Computed values

| Crystal | Space group | Functional | Remark | Theoretical E_gap [eV] | measured |
|---|---|---|---|---|---|
| K₃GeBS₅ | P1̄ | HSE06 | - | 3.7 | - |
| CsInSb₄ | Pnma | r2SCAN | - | 0.5 | - |
| Cu₁₂ZnAl₂GeS₁₆ | I4̄2m | r2SCAN | - | 0.0 | - |
| Rb4Sr3Bi(CO3)4SF3 | Pmm2 | HSE06 | - | 1.5 | - |
| NbV₃Co₄Si₄ | P4̄3m | HSE06 | - | 1.4 | - |
| ThMgAsN | P4/nmm | HSEsol | - | 1.5 | - |
| Gd₅Ru₂O₁₂ | C2/m | r2SCAN | - | 1.2 | - |
| Ga₂GeSe | I4̄2d | HSEsol | - | 1.2 | - |
| Tl₂CdO₂ | P3̄m1 | r2SCAN+rVV10 | - | 0.8 | - |
| Cs₃CuSnTe₄ | P2₁2₁2₁ | HSE06 | - | 1.8 | - |
| AgInTeSe | Cc | r2SCAN+rVV10 | - | 0.4 | - |
| Hg₂CdZnSe₄ | I4̄2m | HSE06 | - | 0.8 | - |
| Zr3C2Te | P63/mmc | r2SCAN+rVV10 | - | 0.0 | - |
| LaErSc2O6 | Pmc21 | DD-RSH-CAM | 4f levels left out | 7.5 | - |
| Tc₂IrN | P6̄m2 | r2SCAN | - | 0.0 | - |
| Sr₂Te₇O₁₆ | C2 | HSE06 | - | 4.0 | - |
| SrPb₂SeS₂ | Immm | G0W0 with spin-orbit coupling | - | 1.7 | - |
| Ba4Ga6O12Te | I-43m | HSE06 | - | 2.9 | - |
| Li₄Al₄Ti₂Nb₄WO₂₅ | P1 | HSE06 | - | 2.6 | - |
| SrNb₂O₄ | Pbcm | r2SCANh | - | 1.9 | - |
| TlPb₂LaSnSe₄S | R3m | r2SCAN | - | 0.9 | - |
| CsKI₂ | P4/mmm | r2SCAN+rVV10 | - | 4.3 | - |
| Mg₃Al₂Sb₄ | P3̄m1 | HSE06 | - | 0.0 | - |
| MnCo₂Ga₃ | P4/mmm | r2SCAN | - | 0.0 | - |
| LaNb₇O₁₉ | P1 | HSE06 | - | 3.8 | - |
| Mg₂GeTe₄ | Pnma | HSE06 | - | 1.1 | - |
| Y₃Be₃Al₂Si | P6̄2m | r2SCAN | - | 0.0 | - |
| AlWO4 | Immm | HSE06 | - | 2.3 | - |
| CaBi₂O₄ | C2/m | DD-r2SCANH with spin-orbit coupling | - | 3.5 | - |
| Li₂Ni₉Si₃O₁₆ | Cm | HSE06 | - | 4.3 | - |
| PNS | P212121 | HSE06 | - | 3.9 | - |
| SrSi₂ | P3̄m1 | r2SCAN | - | 0.0 | SrSi2 (P4332): band gap 0.04 eV (polycrystal, electrical transport) |